Computed values

crystal	symmetry	system	theory	result	experiment
Sn3S2Te4	P3m1	-	LAK	theoretical band gap 0.00 eV	-
nickel ditelluride	#205	-	PET-MAD-S 1.6 (machine-learned potential)	compression modulus 77 GPa	NiTe2 (P-3m1): bulk modulus = 53.3 GPa (synchrotron powder XRD at room temperature)
HfTi3Si4	#47	-3% uniaxial strain parallel to [100]	r²SCAN	volume 15.0 Å³ per atom	-
Eu2H3I	#164	-	PBEsol	compression modulus 43 GPa	-